Computed values

* Hf2ZrTaN4 (space group I-4m2): WC volume 11.3 Å³/atom
* rock-salt BaSe (space group Fm-3m): PBE0@PBE calculated band gap 3.43 eV; vs experiment: band gap = 3.42 eV (NaCl structure, 2 K, indirect, X-Gamma)
* hexagonal tungsten monocarbide: SevenNet-0 (machine-learned potential) lowest optical phonon at the zone centre (negative if imaginary) 402.2 cm⁻¹
* body-centered cubic molybdenum: DFT-PBE volume 15.8 Å³/atom; vs experiment: volume = 15.57 Å³/atom (diffraction)
* AlTi2C MAX phase (space group P6_3/mmc): DFT (LDA) density of states within about 0.2 eV of the Fermi level 0.335 states/eV per atom
* WMoCuAl5 (space group P4/mmm): DFT-r2SCAN volume 14.5 Å³/atom
* rock-salt tin(II) selenide: DFT-PBE bulk modulus 49 GPa; vs experiment: SnSe (Pnma): bulk modulus = 31 GPa (isothermal)
* Rh2CaP2 (space group I4/mmm), on the lattice of BaRh2P2: DFT-PBE density of states within about 0.2 eV of the Fermi level 0.700 states/eV per atom
* c-boron monoarsenide, +1.2% biaxial strain in the (001) plane: GFN1-xTB (tight binding) hole mass (harmonic mean over directions) 0.197 m_e, energy relative to the unstrained cell 3.724 meV/atom, mean in-plane stress, positive in tension 3.712 GPa
* indium metal (space group I4/mmm), -1.2% uniaxial strain along [100]: DFT-PBEsol density of states within about 0.2 eV of the Fermi level 0.443 states/eV per atom, mean Fermi velocity 15.07 10⁵ m/s, Drude plasma energy (mean over directions) 10.78 eV, resistivity times mean free path, ρλ (mean over directions) 6.973 10⁻¹⁶ Ω m²; vs experiment: unstrained In (I4/mmm): plasma energy = 10.9 eV (unrestricted Drude plus two-Lorentz fit)
* Mo2Ti (space group I4/mmm): DFT-PBEsol resistivity times mean free path, ρλ (mean over directions) 7.449 10⁻¹⁶ Ω m², resistivity times mean free path, ρλ (in the basal plane) 5.999 10⁻¹⁶ Ω m², resistivity times mean free path, ρλ (along c) 14.42 10⁻¹⁶ Ω m², Poisson's ratio (Hill average) 0.305, longitudinal speed of sound in a polycrystal 6.228 km/s, transverse speed of sound in a polycrystal 3.299 km/s
* alpha-lanthanum carbide: DFT-r2SCAN density of states within about 0.2 eV of the Fermi level 0.284 states/eV per atom, mean Fermi velocity 8.632 10⁵ m/s